Within vdW-DF, MoVZn₆ [P4/mmm] (+1.6% (100) biaxial strain) is found to have a cell volume per atom of 14.9 A^3/atom.
In the lab, unstrained CoFe (Pm-3m) shows a volume of 11.66 Å³/atom (diffraction). Within MEAM (force field), CsCl-type CoFe (+2.4% strain applied along the [001] axis) is found to have a cell volume per atom of 11.7 A^3/atom.
In the lab, unstrained Cs2SiF6 (Fm-3m) shows a volume of 19.52 Å³/atom (diffraction). cesium hexafluorosilicate (Cs₂SiF₆) [Fm3̄m] (-1% strain applied along the [111] axis) was studied in DFT (LDA), where its cell volume per atom equals 17.7 A^3/atom.
Experiment gives InP (F-43m) a volume of 25.41 Å³/atom (diffraction). Within GFN1-xTB (tight binding), wurtzite indium phosphide [P6₃mc] is found to have a cell volume per atom of 26.7 A^3/atom.
CrNiAs2Se6 [C2] (at 2 GPa) was studied in rev-vdW-DF2, where its cell volume per atom equals 20.9 A^3/atom.
Within DFT-PBE, CGeO₆Pb [P2] (at 7.5 GPa) is found to have a cell volume per atom of 12.8 A^3/atom.
Within r²SCAN+rVV10, B₂GaN₃ [Fmm2] is found to have a cell volume per atom of 10.2 A^3/atom.
Within SevenNet-0 (machine-learned potential), AlAsAuI [R3m] is found to have a cell volume per atom of 28.1 A^3/atom.
In experiments on unstrained BaFI (P4/nmm), the volume is 28.74 Å³/atom (diffraction). Within DFT-PBEsol, PbFCl-type BaFI (-0.75% strain applied along the [110] axis) is found to have a cell volume per atom of 27.7 A^3/atom.
CoO₄RhZn [P4₁22] was studied in PBE+U, where its cell volume per atom equals 11.2 A^3/atom.
When Ge (Fd-3m) is measured, the volume is 22.64 Å³/atom (298 K, diffraction). Within DFT (LDA), 4H-germanium is found to have a cell volume per atom of 21.8 A^3/atom.
In the lab, Li3VO4 (Pmn21) at ambient pressure shows a volume of 10.65 Å³/atom (diffraction). Within PET-OMat-S+D3(BJ) (machine-learned potential), Li3VO4 [Pmn21] (at 3 GPa) is found to have a cell volume per atom of 10.1 A^3/atom.
As measured, Al (Fm-3m) at ambient pressure has a volume of 16.41 Å³/atom (diffraction). Within EAM (force field), aluminum (Al) [Fm3̄m] (at 6 GPa) is found to have a cell volume per atom of 15.4 A^3/atom.
AuInSi [I4mm] was studied in PET-OMat-S (machine-learned potential), where its cell volume per atom equals 20.4 A^3/atom.
CdO₂Zn [P3m1] (+2% (0001) biaxial strain) was studied in PET-OMat-S (machine-learned potential), where its cell volume per atom equals 14.9 A^3/atom.
Experiment gives Co (Fm-3m) a volume of 11.13 Å³/atom (291 K, diffraction). Within r²SCAN+rVV10, Co [I4/mmm] (remark: doubtful: it relaxed to a cell whose proportions differ from the given one's by over 8%) is found to have a cell volume per atom of 10.9 A^3/atom.